First-principles data

DFT-r2SCAN run on orthorhombic MoO3 finished: calculated minimum direct band gap = 3.25 eV [experimental value: MoO3 (orthorhombic alpha-MoO3, Pnma): smallest direct gap = 3.2 eV (nanostructure, diffuse reflectance spectroscopy)]
G0W0@r2SCAN run on Al2MgO4 spinel, on the r2SCAN structure finished: calculated minimum direct band gap = 8.80 eV
r2SCAN0 run on Sr2CaWO6 [P21/c], on the r2SCAN structure finished: calculated minimum direct band gap = 5.73 eV [experimental value: band gap = 3.6 eV (powder, diffuse reflectance)]
HSE06+D3 run on Cu3Bi6S10I [Pnma, No. 62] finished: calculated minimum direct band gap = 1.46 eV
DFT-r2SCAN run on rhombohedral B4C finished: calculated minimum direct band gap = 1.83 eV [experimental value: band gap = 2.09 eV (boron carbide, exact stoichiometry not stated; later revised value)]
r2SCAN, corrected for spin-orbit coupling run on AlSb [F-43m] finished: calculated minimum direct band gap = 1.83 eV [experimental value: smallest direct gap = 2.39 eV (extrapolated to 0 K)]
revPBE+D3 run on α-InCl finished: calculated minimum direct band gap = 2.13 eV
revTPSS run on Cu2PbO2 [C2/c, No. 15] finished: calculated minimum direct band gap = 0.66 eV [experimental value: band gap = 1.7 eV (powder, optical measurement)]
CAM-B3LYP run on CeNaP2Se6 [P21/c, No. 14], on the r2SCAN+rVV10 structure finished: calculated minimum direct band gap = 5.72 eV
LAK run on V2ZnBa2O8 [P21/c, No. 14], on the r2SCAN structure finished: calculated minimum direct band gap = 4.05 eV
rev-vdW-DF2 run on cubic ZrO2 [Fm-3m] finished: calculated minimum direct band gap = 3.75 eV [experimental value: ZrO2 (monoclinic, P21/c): smallest direct gap = 5.3 eV (electron energy loss spectroscopy)]
GLLB-SC run on double perovskite FeNaCs2Cl6 [Fm-3m, No. 225], on the r2SCAN+U+rVV10 structure finished: calculated minimum direct band gap = 4.00 eV [experimental value: band gap = 2.07 eV]